Calculated properties

compound  space group  system  method  calculated band gap [eV]  experiment
LaMnOTe2  C2/m  -  HSE  0.0  -
In2SnGeO7  Cm  -  HSE  3.4  -
Cu2In2SnSb  R3m  -  optB86b-vdW  0.0  -
Ga3AlPSb3  R3m  under biaxial strain of +1% in the (0001) plane, other dimensions fixed  r²SCAN  0.0  -
InGa4Al2P7  R3m  -  HSE  2.0  -
C8H6BrN3O2  P-1  -2.4% biaxial strain in the (001) plane  HSE06+D3(BJ)  3.9  -
Ga5N2P2As  Imm2  +2% uniaxial deformation along [010]  GW (G0W0 from r2SCAN)  1.4  -
Cs2UO2Cl4  C2/m  -  r²SCAN  2.6  -
K3NiO2  P4_2/mnm  under biaxial strain of -3% in the (110) plane  GGA-PBEsol  0.0  -
Sc2Rh4ZnAl  P4/mmm  -  HSE  0.0  -
Sc4AgHg2In  R-3m  at the lattice parameters of Sc4AgZn2In  GGA-PBEsol  0.0  -
Sc2Co4MgZn  Amm2  -  HISS  0.0  -
C4H5F2NO2  P21/c  -  r²SCAN  6.1  -
FeCo2PtN  P4/mmm  under biaxial strain of +2% in the (001) plane  r2SCAN-L  0.0  -
ScHfIn4  F-43m  -  HISS+SOC  0.0  -
Re3Ge  I4/mmm  on the lattice of Mn3Ge  r2SCAN-L  0.0  -
Ni2Cu3Au3  P2/m  at the lattice parameters of Pt2Cu3Au3  r²SCAN  0.0  -
ZrO2  P42/nmc  +1.5% shear strain between [100] and [001]  HSE  5.7  unstrained ZrO2 (tetragonal, P42/nmc): band gap 5.8 eV
Cu3Au-type Mn3Ge  -  under biaxial strain of -0.8% in the (111) plane  LAK  0.0  unstrained Mn3Ge (phase not stated): band gap 0 eV (a metal, no gap)
Ga4As3Bi  P-43m  -  HSE  0.3  -
Y2Sc2O  P4/mmm  pressure: 8 GPa  GGA-PBEsol  0.0  -
tetragonal TlInSe2  -  -  GW (G0W0 from PBE)  1.4  band gap 1.1 eV
Sc6WO12  R-3  under biaxial strain of -1.2% in the (0001) plane  HSE  4.8  -
Zn3CdHgSeTe4  Pm  -  revTPSS  0.2  -
Ba4Zr3TiO12  P4/mmm  at 2 GPa  HSE03  3.0  -
C14H14B2N2O12Pt  P-1  at 6 GPa  DSH  4.4  -
SnPtS4  Imma  -  PBE0  2.4  -
Mg2Ge2SbPAs2  P1  -  r2SCANh  1.5  -
RuNiAu5Al  Pmm2  -  r²SCAN  0.0  -
Y5NiSe4  I4/m  under biaxial strain of +2.4% in the (001) plane  GGA-PBEsol  0.0  -
ordered InSb0.5As0.5  P-6m2  pressure: 4 GPa  HSE  0.0  InSb0.5As0.5 (alloy, zinc blende, F-43m): band gap 0.11 eV (film, 5 K, magneto-infrared transmission)
LuAlTa2O8  P2  -  HSE  5.3  -